Computed values

AM05 gives zinc germanium nitride (#160) a ΔE_f of -0.16 eV per atom. DFT-LDA predicts that In₂GaAlN₄ (#8) (remark: doubtful: it includes the strain energy of another functional's geometry) has a ΔE_f of -0.77 eV per atom. rVV10 predicts that HZO (#7) (-1.5% biaxial strain in the (001) plane, other dimensions held) has a calculated smallest direct gap of 4.165 eV. MEAM (force field) predicts that zinc-blende aluminum nitride (-2% biaxial strain in the (111) plane) has a minimum optical phonon frequency ω_min at the Γ point (imaginary modes negative) of 835.1 cm^-1. DFT-LDA predicts that Ga₃AlP₄ (#156) has a hole effective mass m_h* harmonically averaged over directions of 0.281 m0. PET-OMAD-S (machine-learned potential) gives HgGaSeTe (#123) a ΔE_f of -0.16 eV per atom. DFT-LDA predicts that a sheet of ZrSnSe3Te (+3% biaxial strain in its plane) has a mean density of states in a window of roughly ±0.2 eV centred on E_F of 0.185 states/eV per atom, a ΔE vs. the undeformed cell of 16.47 meV/atom and an average in-plane stress σ_2D (+ tensile, − compressive) of 1.966 N/m. EAM (force field) predicts that WMo7 (P2/m) (+0.8% biaxial strain in the (100) plane) has a ΔE vs. the undeformed cell of 2.818 meV/atom and an average in-plane stress (tensile positive) of 3.583 GPa. DFT (PBE) gives Ge₅SiN₈ (#216) (+1% biaxial strain in the (111) plane) an average electron effective mass of 0.39 m0. AM05+SOC gives NdS (Fm-3m) a net magnetization of 1.82 μB per atom. r2SCAN meta-GGA predicts that In2GaPSb2 (I-4m2) (+1% uniaxial strain along [001]) has a mean transverse strain ε_trans of -0.315 %. DFT (PBE) predicts that SiGe (#194) has a mean atomic volume of 18.4 Å^3/atom. DFT (PBE) gives SrFe₂Bi₂ (#139) a mean density of states in a window of roughly ±0.2 eV centred on E_F of 0.502 states/eV per atom, a spin polarization near the Fermi level of 5.19 % and a maximum site-projected spin moment of 2.471 μB. DFT (PBEsol) gives zirconia (#29) a hole effective mass m_h* harmonically averaged over directions of 1.918 m0. PW91 gives MnCo₃ (#123) a mean density of states in a window of roughly ±0.2 eV centred on E_F of 1.242 states/eV per atom, a ⟨v_F⟩ of 2.024 10⁵ m/s, a spin polarization near the Fermi level of -26.02 % and a maximum site-projected spin moment of 2.813 μB. When Co0.75Mn0.25 (alloy, Fm-3m) is measured, the ordered moment is 0.6 μB (for Co, average moment). SevenNet-l3i5 (machine-learned potential) predicts that In₂GaPAs₂ (#8) has a ΔE_f of -0.29 eV per atom. SevenNet-0 (machine-learned potential) gives cubic lanthanum scandate a ΔE_f of -3.38 eV per atom. DFT (PBEsol) predicts that titanium dioxide (#62) has a mean atomic volume of 16.7 Å^3/atom. Measurements on TiO2 (P42/mnm) find a volume of 10.40 Å³/atom (diffraction). DFT (PBE) gives LiScMn₂O₄ (#123) (remark: not the ground state) a mean atomic volume of 10.6 Å^3/atom. DFT (PBE) gives ZnSiN2 (P3m1) (+2.25% biaxial strain in the (0001) plane, other dimensions held) a ΔE vs. the undeformed cell of 13.11 meV/atom and an average in-plane stress (tensile positive) of 8.419 GPa. r2SCAN meta-GGA gives La₂PtIn₅Ga₅ (#119) a mean density of states in a window of roughly ±0.4 eV centred on E_F of 0.283 states/eV per atom. PET-OMAD-S (machine-learned potential) gives AlB₅N₄P₂ (#8) a mean atomic volume of 11.1 Å^3/atom. DFT (PBEsol) gives CuCo₄AlSe₈ (#216) (remark: doubtful: the gap is so narrow that the bands may be inverted) an average electron effective mass of 0.39 m0. DFT-LDA gives Ca₂TiMnO₆ (#123) (at 12 GPa) (remark: not the ground state) a maximum site-projected spin moment of 2.428 μB. DFT (PBEsol) predicts that In₃Sb₃P₄As₂ (#8) (remark: doubtful: it includes the strain energy of another functional's geometry) has a ΔE_f of 0.14 eV per atom. r2SCANh gives orthorhombic La₂TiO₅ (+2.4% uniaxial strain along [100], other dimensions held) a calculated smallest direct gap of 4.850 eV. PBE+D3(BJ) gives Zr₂SSe₃ (#156) a calculated electronic band gap of 0.16 eV. MACE-MPA-0+D3(BJ) (machine-learned potential) gives LaCuOSe (P4/nmm) (-2% uniaxial strain along [100]) a ΔE vs. the undeformed cell of 2.700 meV/atom and a stress along the uniaxial loading direction (positive for tension) of -2.493 GPa. RPBE gives Ru₂Pt (#164) a mean density of states in a window of roughly ±0.2 eV centred on E_F of 1.065 states/eV per atom and a ⟨v_F⟩ of 5.092 10⁵ m/s. DFT (PBEsol) predicts that Fe₁₃Mn₃ (#123) (-1.5% biaxial strain in the (001) plane) has a (001) out-of-plane strain of 1.876 %. DFT (PBE) gives half-Heusler TiNiSi (+1.6% uniaxial strain along [111], other dimensions held) (remark: without LO-TO splitting) an ω_max(Γ) of 322 cm^-1. LAK gives LiAg2PS4 (I-42m) a calculated electronic band gap of 2.26 eV.